First-principles data

| Formula | Space group | Case | observed | Method | Compression modulus [GPa] |
|---|---|---|---|---|---|
| BaAl$_{2}$ZrO$_{6}$ | P2$_{1}$/c | - | - | MACE-MPA-0 (machine-learned potential) | 114 |
| C5H4Br2OS2 | C2/c | - | - | SevenNet-0+D3(BJ) (machine-learned potential) | 13 |
| Ni$_{5}$PtCu$_{10}$ | Cmmm | - | - | EAM (force field) | 150 |
| Hf2CrMn | Fm-3m | - | - | r2SCAN | 133 |
| Mg2Pb2P3As | C2 | - | - | HSE06 | 53 |
| IrSeF | P3m1 | on the lattice of IrSF | - | PET-MAD-S 1.6+D3(BJ) (machine-learned potential) | 94 |
| Pd$_{5}$Ni$_{4}$ | C2/m | - | - | PET-OMat-S (machine-learned potential) | 174 |
| Cs$_{2}$PbZn$_{2}$S$_{4}$ | C2/m | - | - | PBEsol | 31 |
| Cs$_{2}$NaCoC$_{6}$N$_{6}$ | Fm$\bar{3}$m | - | - | PET-OMat-S (machine-learned potential) | 22 |
| KLi2LaBi2 | P-3m1 | - | - | PBEsol | 23 |
| Hf3IrAu2Al3 | P-62m | - | - | PET-OMat-S (machine-learned potential) | 141 |
| CrP2 | P-6m2 | - | - | vdW-DF3-opt1 | 143 |
| SrNiTeO6 | P312 | - | - | PBEsol | 107 |
| Nb$_{6}$Mg$_{3}$Ag | Amm2 | - | - | PBEsol | 97 |
| SnSe | P6$_{3}$mc | - | SnSe (alpha-SnSe, GeS type, orthorhombic Pnma): bulk modulus = 31.1 GPa (synchrotron powder XRD in DAC) | r2SCAN+rVV10 | 29 |
| La3Pd4Cu4 | Immm | - | - | r2SCAN | 92 |
| NbPd7 | Fm-3m | at 3 GPa | - | PBEsol | 232 |
| L12 Ni$_{3}$Fe | Pm$\bar{3}$m | - | - | EAM (force field) | 298 |
| In4GaSb4As | I-4m2 | - | - | PBEsol | 46 |
| Pt$_{2}$ZnGe$_{2}$ | P$\bar{3}$m1 | at 8 GPa | - | HSE06 | 181 |
| Hf$_{2}$TaW$_{6}$ | C2/m | - | - | PET-OMat-S (machine-learned potential) | 219 |
| HgIrF$_{6}$ | R$\bar{3}$ | - | - | SevenNet-0 (machine-learned potential) | 13 |
| ZrSi$_{2}$ | P6$_{4}$22 | - | - | PBEsol | 142 |
| Ta$_{2}$Cr$_{3}$Fe | R$\bar{3}$m | - | - | MACE-MPA-0 (machine-learned potential) | 213 |
| Ta$_{7}$Co | Im$\bar{3}$m | - | - | optB86b-vdW | 206 |
| V$_{2}$CrFe | Fm$\bar{3}$m | - | - | HSE06 | 261 |
| YRu$_{2}$Zn$_{3}$ | P6/mmm | - | - | PBEsol | 141 |
| BaHfP$_{2}$ | R$\bar{3}$m | - | - | PBEsol | 78 |
| Hf$_{2}$TiAl$_{3}$C$_{2}$ | P3m1 | - | - | PET-OMat-S (machine-learned potential) | 116 |
| PbSrPBr | R3m | - | - | PET-OMat-S (machine-learned potential) | 20 |
| Ta$_{7}$Ni | I4/mmm | - | - | PBEsol | 211 |
| Lu$_{4}$CO$_{3}$ | Cmmm | - | - | SevenNet-0 (machine-learned potential) | 140 |